Computed values

At the DFT-r2SCAN level, Y10Ge3Se7 [C2/m, No. 12] shows a ρ × λ (worst axis) of 25.1 ×10⁻¹⁶ Ω m². At the DFT-r2SCAN level, MgZnSi [Pnma] shows an average net Bader charge per Mg atom of 1.61 e, an average net Bader charge per Zn atom of -0.02 e and an average net Bader charge per Si atom of -1.58 e. According to DFT-r2SCAN, the Ba-Sr-Al-Sn compound Ba4SrAl5Sn [P-6m2, No. 187] has a plasma energy ħω_p of 2.25 eV, a √⟨v_F²⟩ of 5.62 ×10⁵ m/s, a product of electrical resistivity ρ and carrier mean free path λ of 58.6 ×10⁻¹⁶ Ω m², a lowest plasma frequency ωp of 1.79 eV, a largest intraband plasma frequency of 2.45 eV and a product of resistivity and electron mean free path along the most favourable axis of 51.2 ×10⁻¹⁶ Ω m². According to r²SCAN+rVV10, potassium barium neptunium sulfide (KBa2NpS5) [Immm, No. 71] has an enthalpy of formation of -1.90 eV per atom. At the r²SCAN+rVV10 level, Cs2Hg3I8 [Cm] shows a cell volume per atom of 44.6 A^3/atom. When it is measured, the volume is 45.23 Å³/atom (294 K, diffraction). At the DFT-r2SCAN level, the Mg-Hf-Ru compound MgHf4Ru5 [P4/mmm, No. 123] shows a 5d orbital population per Hf atom (occupied states) of 2.9, a barycentre of the filled part of the Hf 5d band referenced to the Fermi energy of -2.63 eV, a 4d orbital population per Ru atom (occupied states) of 7.5 and a barycentre of the filled part of the Ru 4d band referenced to the Fermi energy of -2.20 eV. According to DFT-HSE06, MnBr2Cl2 [C2/c] has a computed band gap of 0.96 eV. According to r²SCAN+rVV10, CuPO4 [Cc, No. 9] has an electron DOS effective mass of 6.7 m_0, an electron effective density of states (Nc) at 300 K of 4.4e+20 cm⁻³, a ΔE to next CB of 0.19 eV, an effective mass (holes) of 3.3 m_0, a mh* (DOS) of 4.7 m_0 and a valence band effective density of states Nv at 300 K of 2.6e+20 cm⁻³. According to DFT-r2SCAN, cobalt palladium sulfide (CoPd2S4) [Imma, No. 74] has an enthalpy of formation of -0.40 eV per atom. At the DFT-r2SCAN level, the La-Mg-Pt-Al compound La2Mg3Pt2Al [Cm, No. 8] shows a R(450 nm) of 55 %, a R(550 nm) of 57 %, a R(633 nm) of 56 % and a R(650 nm) of 56 %. According to GW (G0W0 from HSE06), ordered GaSb0.75As0.25 [P-43m, No. 215] has a computed band gap of 0.65 eV. In the lab, GaSb0.75As0.25 (alloy, F-43m) shows a band gap of 0.68 eV (polycrystal, 300 K, optical). At the DFT-r2SCAN level, UNH [R-3m, No. 166] shows an interband contribution to ε2 at 0.5 eV of 31, an interband contribution to ε2 at 0.75 eV of 23, an interband contribution to ε2 at 1 eV of 13, an interband contribution to ε2 at 1.25 eV of 10, an interband contribution to ε2 at 1.5 eV of 6.5 and an interband contribution to ε2 at 2 eV of 3.6. According to DFT-r2SCAN, the Ir-Co-Ga compound Ir2CoGa [P4/mmm, No. 123] has an interband contribution to ε2 at 0.5 eV of 25, an interband contribution to ε2 at 0.75 eV of 26, an interband contribution to ε2 at 1 eV of 25, an interband contribution to ε2 at 1.25 eV of 24, an interband contribution to ε2 at 1.5 eV of 25 and an interband contribution to ε2 at 2 eV of 23. At the r²SCAN+U level, rubidium manganese protactinium oxide (RbMnPaO5) [Cc, No. 9] shows a distance to the convex hull of 203 meV atom⁻¹, a mass density of 5.49 g/cc and a spin-orbit-corrected formation energy per atom of -2.665 eV per atom. At the DFT-r2SCAN level, Rb2K3AtO6 [C2/m, No. 12] shows a m*h (12° off [10−1]) of 5.3 m_0, a m*h (12° off [101]) of 16 m_0 and a hole mass along the b-axis of 47 m_0. According to DFT-r2SCAN, the Mg-Ti-Ir compound Mg2TiIr2 [Cmmm, No. 65] has a plasma energy ħω_p of 4.28 eV, a √⟨v_F²⟩ of 6.27 ×10⁵ m/s, a product of electrical resistivity ρ and carrier mean free path λ of 17.9 ×10⁻¹⁶ Ω m², a lowest plasma frequency ωp of 3.14 eV, a largest intraband plasma frequency of 5.80 eV and a product of resistivity and electron mean free path along the most favourable axis of 10.6 ×10⁻¹⁶ Ω m². According to DFT-r2SCAN, the Ta-W-Cu compound Ta5W4Cu [P4/mmm, No. 123] has a ρ × λ (worst axis) of 18.0 ×10⁻¹⁶ Ω m². At the r²SCAN shifted to the HSE06 gap level, BaZr3O4F6 [Fm-3m] shows a photon energy at which the direct absorption coefficient reaches 10 μm⁻¹ of 6.96 eV, an absorption coefficient at 589 nm from direct transitions of 0.00 per μm and an ideal solar cell efficiency η (thickness L = 0.5 μm, direct absorption) of 0.0 %. According to DFT-r2SCAN, the Pt-Sn compound Pt5Sn [R32, No. 155] has an ε′(633 nm) of -9.6 and an ε″(633 nm) of 21. According to DFT-r2SCAN, the V-W-Ru compound V2WRu [P4/mmm, No. 123] has a Vzz at the V nucleus of -1.98 ×10²¹ V/m², an electric field gradient asymmetry η at the vanadium nucleus of 0.96, a magnitude of the V quadrupole coupling constant of 2.49 MHz, a highest nuclear quadrupole resonance frequency of vanadium of 0.480 MHz, a Vzz at the W nucleus of -15.3 ×10²¹ V/m² and an electric field gradient asymmetry η at the tungsten nucleus of 0.00. At the r²SCAN+rVV10 level, C20H16MnN6O10 [P-1, No. 2] shows an electron effective mass m* of 8.40 m_0. According to DFT-r2SCAN, the Pd-Pt-Zn compound Pd6PtZn [P4/mmm, No. 123] has a lightness (L*) of 86, an a* (CIELAB colour) of 1, a CIELAB b* (+ yellow, − blue) of 6 and a chroma C* of 6. According to DFT-r2SCAN, the Ca-Pt-In compound CaPt2In [P63/mmc, No. 194] has an interband contribution to ε2 at 3 eV of 8.1 and an interband contribution to ε2 at 5 eV of 5.1. According to DFT-r2SCAN, calcium tantalum oxynitride [P21/c, No. 14] has a magnitude of the N quadrupole coupling constant of 1.58 MHz and a highest nuclear quadrupole resonance frequency of nitrogen of 1.35 MHz.